Calculated properties

| Crystal | Symmetry | Method | Bulk modulus K [GPa] | experiment |
|---|---|---|---|---|
| Ba4O10Ru3 | Cmce, No. 64 | optB88-vdW | 107 | bulk modulus 113.3 GPa (X-ray diffraction to 5.4 GPa) |
| hexagonal tantalum diboride | - | MS2 | 320 | bulk modulus 336.3 GPa (AlB2-type hexagonal, powder, equation of state from high-pressure X-ray diffraction) |
| A15 trivanadium silicide | Pm-3n, No. 223 | rVV10 | 197 | bulk modulus 176 GPa (300 K) |
| Mg7Si4O14(OH)2 | C2 | AM05 | 133 | Mg1.75SiH0.5O4 (alloy, wadsleyite, Imma): bulk modulus 153 GPa (single crystal, hydrous; K0' fixed at 4, single-crystal X-ray diffraction) |